Simulation summary

When Pb₂P₂O₇ in P2₁/c ((001) biaxial strain, ε = +4.5%) is calculated with DFT (PBEsol), the mean atomic volume is 16.9 A^3/atom. As measured, unstrained Pb2P2O7 (P-1) has a volume of 13.86 Å³/atom (diffraction).
When Si7Ge3Sn4 in R3m (at 3 GPa) is calculated with GFN1-xTB (tight binding), the mean atomic volume is 24.3 A^3/atom.
When MgZn3S3Te in P3m1 (+1.5% uniaxial strain along [11-20]) is calculated with PBE+D3(BJ), the mean atomic volume is 22.8 A^3/atom.
We ran DFT (PBE) on 14H-SiC in P3m1 and found that its mean atomic volume is 10.6 A^3/atom. As measured, it has a volume of 10.35 Å³/atom (diffraction).
When Hf₂Sn₂PI in P4mm is calculated with PET-OMat-S (machine-learned potential), the mean atomic volume is 22.6 A^3/atom.
We ran DFT (PBEsol) on ErSi2 in P6/mmm (+1% uniaxial strain along [0001]) and found that its mean atomic volume is 17.8 A^3/atom.
We ran SevenNet-0 (machine-learned potential) on B3 AgCl and found that its mean atomic volume is 27.8 A^3/atom. Experiment gives AgCl (Fm-3m) a volume of 21.33 Å³/atom (diffraction).
When LaNd₃Zr₄O₁₄ in R3̄m ((112̄0) biaxial strain, ε = -1.5%) is calculated with DFT (PBEsol), the mean atomic volume is 13.4 A^3/atom.
When SnGeSi₆ in R3m is calculated with AM05, the mean atomic volume is 22.2 A^3/atom.
We ran DFT (PBE) on cubic Laves phase ScAl₂ and found that its mean atomic volume is 18.2 A^3/atom.
When Mn₂HgCd in Fm3̄m (uniaxial strain ∥ [111]: +2.4%) is calculated with PET-OMat-S (machine-learned potential), the mean atomic volume is 18.4 A^3/atom.
We ran rSCAN on WPtGe in P6̄2m and found that its mean atomic volume is 15.3 A^3/atom.
When cubic InP in F4̄3m ((001) biaxial strain, ε = +0.5%) is calculated with Vashishta (force field), the mean atomic volume is 25.4 A^3/atom. In the lab, unstrained InP (F-43m) shows a volume of 25.03 Å³/atom (diffraction).
When ZrWN₂ in P6̄ ((0001) biaxial strain, ε = -1%) is calculated with PET-OMat-S (machine-learned potential), the mean atomic volume is 11.7 A^3/atom.
We ran DFT (PBEsol) on ZrTa₂Nb₃N₆ in C2/m and found that its mean atomic volume is 10.8 A^3/atom.
We ran MACE-MPA-0 (machine-learned potential) on LuTaO4 in P-4m2 and found that its mean atomic volume is 11.2 A^3/atom. In the lab, LuTaO4 (P2/c) shows a volume of 11.92 Å³/atom (diffraction).